Calculated properties

Crystal & Space group & Case & Theory & Remark & Result & observed \\
\hline
Pt$_{3}$Pd$_{2}$ & C2/m & - & EAM (force field) & without LO-TO splitting & top optical phonon 193 cm-1 & - \\
Ta$_{2}$W$_{4}$CN$_{5}$ & Cm & - & DFT (PBEsol) & - & density of states within about 0.4 eV of the Fermi level 0.387 states/eV per atom & - \\
zinc-blende CdSe & F$\bar{4}$3m & - & Stillinger-Weber (force field) & - & volume 27.7 Å³/atom & CdSe (P63mc): volume = 28.05 Å³/atom (diffraction) \\
NbW$_{2}$ & I4/mmm & (100) surface plane, 4.8 Å film & DFT (PBE) & - & density of states within about 0.2 eV of the Fermi level 1.593 states/eV per atom & - \\
HfSi4C5 & I-4 & neutral Si-on-C antisite (next to 1 Hf and 3 Si), 40-atom cell, from the pure elements & PET-MAD-S 1.6 (machine-learned potential) & - & defect formation energy 4.10 eV & - \\
InGaMgO$_{4}$ & R3m & (11$\bar{2}$0) surface plane, 6.6 Å film & DFT (LDA) & - & calculated band gap 1.92 eV & - \\
SnSi13 & R3 & neutral Si vacancy (site 1 of 5), 42-atom cell, Si-rich & DFT (r2SCAN) & doubtful & defect formation energy 3.19 eV & - \\
MnTe & P6$_{3}$/mmc & (11$\bar{2}$0) surface plane, 4.0 Å film & DFT (LDA) & doubtful & spin polarisation near the Fermi level -32.21 % & - \\
hcp Cu & P6$_{3}$/mmc & - & DFT (PBE) & - & density of states within about 0.2 eV of the Fermi level 0.332 states/eV per atom; mean Fermi velocity 9.613 10⁵ m/s & - \\
Hf$_{2}$Zr$_{2}$CN$_{3}$ & R3m & (11$\bar{2}$0) surface plane, 4.8 Å film & DFT (PBE) & - & calculated band gap 0.00 eV & - \\
InAl5P6 & P1 & Ga substituting for Al (site 1 of 5), 1 in 10 & HSE06@PBE & - & calculated widest gap near the Fermi level 2.385 eV; calculated gap between filled and empty levels 2.385 eV & - \\
beta-NaFeO2-type LiGaS$_{2}$ & - & (010) surface plane, 7.9 Å film & DFT (PBEsol) & - & calculated band gap 2.90 eV & bulk LiGaS2 (Pna21): band gap = 4.15 eV \\
beta1-NiZn & - & (110) surface plane, 11.5 Å film & DFT (PBEsol) & - & density of states within about 0.2 eV of the Fermi level 0.443 states/eV per atom & - \\
VMoN2 & P-6m2 & Ru substituting for Mo, 1 in 8 & r²SCAN+SOC & doubtful: it includes the strain energy of another functional's geometry & substitution energy 1.92 eV & - \\
LiTi$_{3}$S$_{6}$ & P$\bar{3}$m1 & Hf replacing Ti ($\mathrm{Hf_{Ti}}$) (site 2 of 2), 1 in 9 & PET-OMat-S (machine-learned potential) & doubtful: it includes the strain energy of another functional's geometry & substitution energy -0.76 eV & - \\
ScAlN$_{2}$ & R$\bar{3}$m & (10$\bar{1}$0) surface plane, 4.4 Å film & DFT (PBEsol) & - & ionization energy 3.50 eV & - \\